GGA-PBEsol gives Zr7RhInAl (P4/mmm) a bulk modulus K of 114 GPa. r²SCAN gives Mo$_{6}$TlB$_{6}$ (P$\bar{4}$m2) an enthalpy of formation of -0.42 eV/atom. r²SCAN+rVV10 predicts that the (100) surface of Mg3Se2S (C2) has an E$_{surf}$ of 0.69 J m-2. r²SCAN+rVV10 gives BaLa2SiO3N2 (P4/mbm) a calculated direct gap E$_{g}$^dir of 2.30 eV. r²SCAN+rVV10 predicts that KLiBa$_{2}$Th$_{4}$N$_{3}$F$_{13}$ (Cmmm) has a bulk modulus K of 96 GPa. r²SCAN+U+rVV10 gives BiCu$_{2}$O$_{4}$ (I4$_{1}$/a) a calculated direct gap E$_{g}$^dir of 0.49 eV. r²SCAN predicts that interstitial helium in Ti$_{3}$Ge (I$\bar{4}$) (remark: in a cell of 16 atoms) has an interstitial helium binding energy of -1.63 eV and an effective volume of one added helium atom of 3.2 Å^3. r²SCAN+rVV10 gives CuGe$_{6}$Te$_{7}$ (R3) a mass per unit volume of 6.15 g/cm³, a decomposition energy ΔE$_{d}$ (compound minus competing phases) of 59 meV per atom, a cohesive energy per atom of 3.29 eV/atom and a DOS(E$_{F}$) of 0.37 per eV per atom. r²SCAN predicts that EuY$_{17}$Ga$_{5}$SiO$_{36}$ (Cm) has a mass per unit volume of 5.43 g/cm³, a decomposition energy ΔE$_{d}$ (compound minus competing phases) of 17 meV per atom and a cohesive energy per atom of 6.68 eV/atom. r²SCAN predicts that V$_{5}$Pd$_{51}$In$_{8}$ (I4mm) has a mass per unit volume of 11.14 g/cm³, a cohesive energy per atom of 4.25 eV/atom and a DOS(E$_{F}$) of 0.698 per eV per atom. Experimentally, PdAs2 (Pa-3) has a density of 7.94 g/cm³ (pyrite, 298 K). r²SCAN+rVV10 predicts that PdAs$_{2}$ (Pa$\bar{3}$) has a mass per unit volume of 7.86 g/cm³, a decomposition energy ΔE$_{d}$ (compound minus competing phases) of -111 meV per atom, a cohesive energy per atom of 3.88 eV/atom and a DOS(E$_{F}$) of 0.14 per eV per atom. r²SCAN predicts that the (100) surface of Ca2ScOsO6 (P21/c) (on: cation) has an E$_{ads}$(CO) on a metal or metalloid ion of -1.63 eV. r²SCAN+rVV10 predicts that Na$_{3}$TlF$_{6}$ (P2$_{1}$/c) has a mass per unit volume of 4.75 g/cm³, a decomposition energy ΔE$_{d}$ (compound minus competing phases) of 17 meV per atom and a cohesive energy per atom of 3.74 eV/atom. r²SCAN predicts that LiNi$_{3}$O$_{4}$ (Pm$\bar{3}$m) has a mass per unit volume of 6.06 g/cm³, a decomposition energy ΔE$_{d}$ (compound minus competing phases) of 75 meV per atom, a cohesive energy per atom of 4.65 eV/atom and a DOS(E$_{F}$) of 0.28 per eV per atom. HSE predicts that BeAl$_{2}$SiO$_{6}$ (Pnma) has a calculated direct gap E$_{g}$^dir of 7.98 eV. DD-r²SCANH gives Li$_{4}$CaO$_{3}$ (R$\bar{3}$m) a difference between the lowest direct and fundamental band gaps (E$_{dir}$ − E$_{g}$) in DD-r2SCANH of 0.39 eV. r²SCAN gives TlHf2S4 (P2/c) a bulk modulus K of 41 GPa. In the lab, PtSn (P63/mmc) shows a formation enthalpy of -117 kJ/mol (give or take 0.022, at 298 K, by direct calorimetry). r²SCAN+rVV10 predicts that PtSn (Pm$\bar{3}$m) has an enthalpy of formation of -0.19 eV/atom. r²SCAN gives CeCu₃Al₄O₁₂ (Im-3) (remark: the magnetic order is undecided) a net spin moment of 0.05 μB per atom. the study of doping limits (r²SCAN, against HSE06's band edges) predicts that Ag$_{2}$TeO$_{3}$ (P2$_{1}$/c) has an n-type doping limit below the CBM of 1.42 eV. r²SCAN predicts that Li$_{2}$Ta$_{5}$Ru$_{3}$Ir$_{3}$Al$_{2}$Sn$_{3}$ (C2) has a mass per unit volume of 12.35 g/cm³, a decomposition energy ΔE$_{d}$ (compound minus competing phases) of 117 meV per atom and a cohesive energy per atom of 6.12 eV/atom. r²SCAN+U ΔSCF, scaled to measurement predicts that ordered Cs$_{2}$Ba$_{0.5}$Ca$_{0.5}$H$_{4}$ (Cmmm) has an estimated position of the lowest-energy 4f–5d absorption of trivalent cerium of 2.17 eV. r²SCAN+rVV10 gives NaCr₄Tc(CO)₂₀(C₂HNF₂)₃(CN)F₂ (P1, #1) a volume per atom of 13.7 A^3/atom. r²SCAN predicts that Ni$_{3}$Be$_{2}$ (I4/mmm) has an enthalpy of formation of -0.36 eV/atom. r²SCAN predicts that BiIr₂O₆ (P-31m) has a volume per atom of 12.8 A^3/atom. r²SCAN gives Sr$_{3}$Nb$_{2}$O$_{7}$ (I4/mmm) a mass per unit volume of 5.55 g/cm³, a decomposition energy ΔE$_{d}$ (compound minus competing phases) of 12 meV per atom, a cohesive energy per atom of 6.25 eV/atom and a DOS(E$_{F}$) of 0.21 per eV per atom. r²SCAN+rVV10 gives Ba$_{2}$GaGeN (P2$_{1}$/m) a mass per unit volume of 5.39 g/cm³, a decomposition energy ΔE$_{d}$ (compound minus competing phases) of -38 meV per atom and a cohesive energy per atom of 4.06 eV/atom. r²SCAN+D4 predicts that Au$_{2}$TiTe$_{6}$ (P$\bar{3}$1m) has a net spin moment of 0.00 μB per atom. the study of a defect (r²SCAN+rVV10, against HSE06's band edges, with one trapped carrier's self-interaction removed) gives an aluminum dopant on a tin site in ordered MgSn$_{0.5}$Si$_{0.5}$N$_{2}$ (Pc) a defect formation energy E$_{f}$ (E$_{F}$ at midgap, most favorable chemical potentials) of 0.77 eV. r²SCANh predicts that Cu14Hg6In14BPS34 (P1) has a net spin moment of 0.00 μB per atom. r²SCAN gives Hf$_{4}$Zr$_{2}$Sn$_{3}$N$_{4}$ (P$\bar{6}$m2) (spin polarization neglected) a volume per atom of 15.9 A^3/atom. r²SCAN predicts that IrCu$_{2}$Zn (R3m) has a mass per unit volume of 12.42 g/cm³, a decomposition energy ΔE$_{d}$ (compound minus competing phases) of 96 meV per atom, a cohesive energy per atom of 4.11 eV/atom and a DOS(E$_{F}$) of 0.56 per eV per atom.